Simulation summary

Ti(SeO3)2 (Pa-3) by HSE06 hybrid DFT → average volume per atom 15 Å^3/atom [experiment: Ti(SeO3)2 (P21/c): volume 13.75 Å³/atom (diffraction)]
Zn2NF (P212121) by r2SCAN+rVV10 → average volume per atom 14 Å^3/atom
NbSe2Br2 (C2/m) by r2SCAN+rVV10 → average volume per atom 26 Å^3/atom [experiment: volume 25.58 Å³/atom (293 K, diffraction)]
LaTeBr (Pmmn) by r2SCAN+D4 → average volume per atom 40 Å^3/atom